DFT results

[r2SCAN+U] LaCuO₃ in R3̄c: largest atom-resolved magnetic moment = 0.79 μB, μ_0M_s = 0.00 T, energetic preference for ferromagnetism over the lowest-lying alternative ordering = -184 meV per magnetic atom
[r2SCAN meta-GGA] RbLi6Ni2N3 in R-3m: largest atom-resolved magnetic moment = 0.68 μB, μ_0M_s = 0.00 T, energetic preference for ferromagnetism over the lowest-lying alternative ordering = -30.7 meV per magnetic atom
[HSE06 hybrid DFT] PrCuO3 in R-3c (remark: 4f moments left out): largest atom-resolved magnetic moment = 0.99 μB, μ_0M_s = 0.00 T
[r2SCANh] CuFeRh₂O₅ in P6̄m2: largest atom-resolved magnetic moment = 3.66 μB, μ_0M_s = 0.00 T, energetic preference for ferromagnetism over the lowest-lying alternative ordering = -328 meV per magnetic atom
[r2SCAN meta-GGA] La7B in P-31m (remark: the magnetic order is undecided): largest atom-resolved magnetic moment = 0.18 μB, μ_0M_s = 0.00 T, magnitude of the spin polarisation P at the Fermi energy = 15 %, energetic preference for ferromagnetism over the lowest-lying alternative ordering = 0.0 meV per magnetic atom
[r2SCAN meta-GGA] NiPt in Pmma: largest atom-resolved magnetic moment = 1.00 μB, μ_0M_s = 0.60 T, magnitude of the spin polarisation P at the Fermi energy = 65 %, energetic preference for ferromagnetism over the lowest-lying alternative ordering = 43 meV per magnetic atom [experiment: Ni0.5Pt0.5 (alloy, Fm-3m): ordered moment 0.28 μB (for Ni, magnetic diffuse neutron scattering); NiPt (disordered, Fm-3m): saturation moment per atom 0.25 μB (disordered, vibrating sample magnetometer)]
[r2SCAN meta-GGA] Mg₂ZrCr in P4/nmm: largest atom-resolved magnetic moment = 2.75 μB, μ_0M_s = 0.00 T, magnitude of the spin polarisation P at the Fermi energy = 0.00 %
[r2SCAN+rVV10] MnGaAlTe₃Se in P1: largest atom-resolved magnetic moment = 4.27 μB, μ_0M_s = 0.00 T, energetic preference for ferromagnetism over the lowest-lying alternative ordering = -8 meV per magnetic atom
[DFT (PBEsol)] LiTi₂Co₂Rh₄InSn₂ in I4/mmm: largest atom-resolved magnetic moment = 0.95 μB, μ_0M_s = 0.13 T, magnitude of the spin polarisation P at the Fermi energy = 20 %, energetic preference for ferromagnetism over the lowest-lying alternative ordering = 24 meV per magnetic atom
[r2SCAN meta-GGA] Eu₃Cu₂Se₄ in Pnnm: largest atom-resolved magnetic moment = 6.84 μB, μ_0M_s = 1.09 T, energetic preference for ferromagnetism over the lowest-lying alternative ordering = 7 meV per magnetic atom
[r2SCAN+U+rVV10] FeCrF₇ in I4/m: largest atom-resolved magnetic moment = 4.05 μB, μ_0M_s = 0.00 T, energetic preference for ferromagnetism over the lowest-lying alternative ordering = -67 meV per magnetic atom
[r2SCAN meta-GGA] Tb₃ScFe₈Si₄C₄ in C2/c (remark: 4f moments left out): largest atom-resolved magnetic moment = 1.95 μB, μ_0M_s = 0.00 T, magnitude of the spin polarisation P at the Fermi energy = 0.00 %, energetic preference for ferromagnetism over the lowest-lying alternative ordering = -141.1 meV per magnetic atom
[r2SCAN+rVV10] ZnNi₃S₄ in R3m (remark: the magnetic order is undecided): largest atom-resolved magnetic moment = 0.89 μB, μ_0M_s = 0.00 T, magnitude of the spin polarisation P at the Fermi energy = 0.00 %
[r2SCAN+rVV10] Bi₂Zn₂Mn₃In₄Te₈ in Pmm2 (remark: the magnetic order is undecided): largest atom-resolved magnetic moment = 4.36 μB, μ_0M_s = 0.00 T, energetic preference for ferromagnetism over the lowest-lying alternative ordering = -71 meV per magnetic atom
[r2SCAN+U] Ba₃Ni₂SeO₉ in P3m1: largest atom-resolved magnetic moment = 1.63 μB, μ_0M_s = 0.00 T, energetic preference for ferromagnetism over the lowest-lying alternative ordering = -7 meV per magnetic atom
[r2SCAN meta-GGA] Ba₃SrTi₂Re₂O₁₂ in Pn3̄m: largest atom-resolved magnetic moment = 1.16 μB, μ_0M_s = 0.00 T, energetic preference for ferromagnetism over the lowest-lying alternative ordering = -187 meV per magnetic atom
[r2SCAN+rVV10] Li26MgBi9 in P63/mcm (remark: the magnetic order is undecided): largest atom-resolved magnetic moment = 0.04 μB, μ_0M_s = 0.01 T, magnitude of the spin polarisation P at the Fermi energy = 64 %
[r2SCAN+U] BaCu₂Ni₂F₁₂ in Pn3̄: largest atom-resolved magnetic moment = 1.62 μB, μ_0M_s = 0.00 T, energetic preference for ferromagnetism over the lowest-lying alternative ordering = -224 meV per magnetic atom
[r2SCAN+U] Y2VO5 in P212121 (remark: the magnetic order is undecided): largest atom-resolved magnetic moment = 0.76 μB, μ_0M_s = 0.11 T, energetic preference for ferromagnetism over the lowest-lying alternative ordering = 0.0 meV per magnetic atom
[r2SCAN+U] FeTiO3F in Cc: largest atom-resolved magnetic moment = 3.94 μB, μ_0M_s = 0.00 T, energetic preference for ferromagnetism over the lowest-lying alternative ordering = -117 meV per magnetic atom
[r2SCAN meta-GGA] Co3Pd9Te8 in C2: largest atom-resolved magnetic moment = 1.79 μB, μ_0M_s = 0.00 T, magnitude of the spin polarisation P at the Fermi energy = 0.00 %, energetic preference for ferromagnetism over the lowest-lying alternative ordering = -43 meV per magnetic atom
[r2SCAN+U] Ba₂ZrMoO₆ in P4/mmm (remark: the magnetic order is undecided): largest atom-resolved magnetic moment = 1.17 μB, μ_0M_s = 0.00 T, magnitude of the spin polarisation P at the Fermi energy = 0.00 %
[r2SCAN+rVV10] Y3O3TeCl in P4mm (remark: the magnetic order is undecided): largest atom-resolved magnetic moment = 0.22 μB, μ_0M_s = 0.00 T, magnitude of the spin polarisation P at the Fermi energy = 31 %
[r2SCAN+U] MnScVO₅ in C2/c: largest atom-resolved magnetic moment = 4.19 μB, μ_0M_s = 0.00 T, energetic preference for ferromagnetism over the lowest-lying alternative ordering = -11 meV per magnetic atom